1. Y$_{6}$MoO$_{12}$ [R$\bar{3}$], (0001) surface plane: r2SCAN meta-GGA surface energy 0.9 J/m²
2. V$_{5}$SiC$_{2}$ [Cmcm], (150) surface plane: r2SCAN meta-GGA work function 4.1 eV
3. HoMn$_{6}$Sn$_{4}$Ge$_{2}$ [P6/mmm]: r2SCAN meta-GGA formation energy -0.2 eV per atom
4. AgHg$_{2}$InS$_{4}$ [Cm]: r2SCAN meta-GGA volume 25 Å³ per atom
5. CaCuSeF [P4/nmm], (100) surface: HSE06, as a correction to r²SCAN ionisation energy by HSE06 4.40 eV, electron affinity by HSE06 1.88 eV
6. KCuO [Cmcm]: an optimally tuned hybrid (PBE-based, with a spin-orbit correction) calculated excess of the least direct gap over the band gap, by the optimally tuned hybrid 0.01 eV
7. Nd$_{2}$MgSnO$_{6}$ [P2$_{1}$/c]: HSE06 hybrid DFT (remark: 4f levels left out) calculated least direct gap 6.00 eV
8. stannite-type Cu$_{2}$HgSnSe$_{4}$: r²SCAN+rVV10 bulk modulus 64 GPa
9. Sm$_{3}$SbO$_{3}$ [C2/m]: the Hubbard-I limit (on PBEsol, with multiplets scaled to measurement) f ion's valence in the Hubbard-I limit 3, energy to bring an electron from the filled bands into the f shell, in the Hubbard-I limit 2.8 eV
10. CuSbTe [C2/m], (100) surface plane: r²SCAN+rVV10 (remark: perhaps lowered by a distortion) surface energy 0.3 J/m²
11. Co4Al3Ge [Pmmm], (001) surface: r2SCAN meta-GGA adsorption energy of whole N2 in r2SCAN -0.80 eV
12. BaGdO$_{2}$ [R$\bar{3}$m], interstitial C (C$_{i}$): r2SCAN meta-GGA change of the cell's net moment with one C atom added 0.11 μB
13. Li$_{3}$YPt$_{2}$ [P$\bar{3}$m1], (01$\bar{1}$3) surface plane: r2SCAN meta-GGA surface energy 0.9 J/m²
14. MgPd2In3 [Cmcm], (310) surface: r2SCAN meta-GGA work function 3.9 eV
15. ordered CdTe$_{0.875}$Se$_{0.125}$ [F$\bar{4}$3m]: HSE06 hybrid DFT calculated band gap 1.4 eV
16. BiIn$_{2}$S$_{4}$ [Imma]: r²SCAN+rVV10 bulk modulus 61 GPa
17. Ba$_{8}$Nb$_{7}$ReO$_{28}$ [Cm]: r2SCAN meta-GGA volume 20 Å³ per atom
18. MoAl$_{31}$Bi$_{16}$P$_{16}$ [C2]: r²SCAN+rVV10 shear modulus 34 GPa, Young's modulus 88 GPa
19. ordered EuIn$_{1.5}$Al$_{0.5}$ [P3m1], (10$\bar{1}$2) surface plane: r2SCAN meta-GGA surface energy 0.8 J/m²
20. BaBi$_{2}$Ta$_{2}$O$_{9}$ [Fmm2]: HSE06 hybrid DFT volume 14 Å³ per atom [lab value: BaBi2Ta2O9 (I4/mmm): volume 14.09 Å³/atom (diffraction)]
21. LaPd2Ga2 [P4/nmm]: r2SCAN meta-GGA volume 20 Å³ per atom
22. Pd15AuSb4 [P4/mmm]: r2SCAN meta-GGA shear modulus 50 GPa, Young's modulus 135 GPa
23. Cu$_{15}$Te$_{8}$ [P3m1], element: Cu: r²SCAN+rVV10, harmonic root-mean-square displacement of Cu along one axis at 298 K by r2SCAN 0.131 Å
24. Sr3Ga3SbSi2O14 [P321]: r2SCAN meta-GGA shear modulus 50 GPa, Young's modulus 132 GPa